Formula	Symmetry	Case	Theory	Remark	Result	measured
PtPdGeSi	Pmc21	neutral Pt interstitial, 32-atom cell	optB88-vdW	-	DOS within ~0.4 eV of E_F 0.271 states/eV per atom	-
CdZnSeTe	P3m1	(11-20) surface, 8.5 Å film	SevenNet-l3i5 (machine-learned potential)	-	surface energy 0.09 J m-2	-
BiSb3Te6	Cm, No. 8	Si_Sb (site 3 of 3), substituted fraction x = 1/9	PBE+D3(BJ)	doubtful	total spin magnetic moment of the cell 0.477 μ_B; maximum local spin moment 0.035 μ_B	-
Ti3S5Se	-	2D sheet	GGA-PBEsol	-	workfunction 5.67 eV	-
α-CsCl	Pm-3m	neutral F interstitial, 32-atom cell	HSE	-	theoretical largest eigenvalue gap in the neighborhood of the Fermi level 4.355 eV; theoretical energy gap between occupied and unoccupied states 1.924 eV; total spin magnetic moment of the cell 1 μ_B; maximum local spin moment 0.440 μ_B	undoped CsCl (Pm-3m): band gap = 8.3 eV
ordered MoSe1.75Te0.25	P3m1, No. 156	neutral v_Se (site 3 of 7), supercell of 36 atoms	HSE06@PBE	-	theoretical largest eigenvalue gap in the neighborhood of the Fermi level 0.677 eV; theoretical energy gap between occupied and unoccupied states 0.677 eV	-
Si5CGe4	R3m	(11-20) surface, 5.6 Å film	GGA-PBEsol	-	workfunction 4.70 eV	-
HfSnPtSe6	P3m1	Bi substituting for Sn, 1 in 4	r2SCAN+rVV10	doubtful: the moment doesn't fit the electron count, so bands are partly filled on this k-mesh	total spin magnetic moment of the cell 0.556 μ_B; maximum local spin moment 0.034 μ_B	-
ordered Mg0.5Cd0.5S	-	film, in (11-20) orientation,, ~8 Å slab cut parallel to {110} of the cubic parent structure, with Te occupying the outermost S sites	WC	-	E_vac − E_VBM 5.05 eV	-
bcc niobium metal	-	(110) face, t_film = 18.5 Å	GGA-PBEsol	-	average nearest-neighbour interatomic distance 2.793 angstrom; distance between the top and bottom atomic planes of the slab 15.99 angstrom; minimum distance between any two atoms 2.760 angstrom	-
TiCoSi	P-62m, No. 189	As_Si (next to 3 Co and 6 Ti), 11.1% As substitution	GGA-PBE	-	DOS within ~0.4 eV of E_F 0.774 states/eV per atom	-
spinel MgIn2O4	Fd-3m	-	GGA-PBE	doubtful	direction-averaged hole mass m_h (harmonic mean) 1.474 m0	-
ordered Hg0.5Mg0.5Te	R3m, No. 160	(11-20) face, t_film = 9.2 Å	HSE06@PBE	-	EA 3.80 eV	-
SnSi2Ge3	P3m1	(11-20) surface, 6.0 Å film, hydrogen-capped	WC	-	EA 3.08 eV	-
InAl2P3	-	(010) film, about 12 Å thick ({110} on the underlying cubic axes)	GGA-PBE	-	lattice constant a 3.991 angstrom; lattice parameter b 5.652 angstrom; average nearest-neighbour interatomic distance 2.392 angstrom; thickness d from the bottommost to the topmost atom 10.60 angstrom	-
GaAlN2	P4/mmm	(110) surface, 16.6 Å film	PBE+D3(BJ)	-	EA 3.46 eV	-